DFT results

crystal & space group & theory & volume per atom [Å³ per atom] & experimental value \\
\hline
La2NiAuN & P4/mmm & r²SCAN & 20.4 & - \\
ScPtSn & P-62m & r²SCAN & 19.5 & ScPtSn (P-62c): volume = 19.13 Å³/atom (diffraction) \\
Mo3MnB4 & Pmm2 & r²SCAN & 9.9 & - \\
Na2Co(PO4)F & Pbcn & r²SCAN+U & 11.6 & volume = 11.75 Å³/atom (298 K, diffraction) \\
Y2Ni & Cmc21 & r²SCAN & 24.5 & - \\
K2AcSbTe4 & P2/m & r²SCAN+rVV10 & 38.1 & - \\
ZnIrCl6 & C2 & r²SCAN+rVV10 & 22.4 & - \\
In3Sn & C2/m & r²SCAN & 26.6 & - \\
CaCuF4 & Cmc21 & r²SCAN & 12.9 & CaCuF4 (I4/mcm): volume = 12.43 Å³/atom (diffraction) \\
SrIr2GeSi & P4/nmm & r²SCAN & 18.1 & - \\
Ra2Cu2AmNbO8 & P4/mmm & r²SCAN+U & 13.9 & - \\
Ni3Cu2Al3 & P-1 & r²SCAN & 11.8 & - \\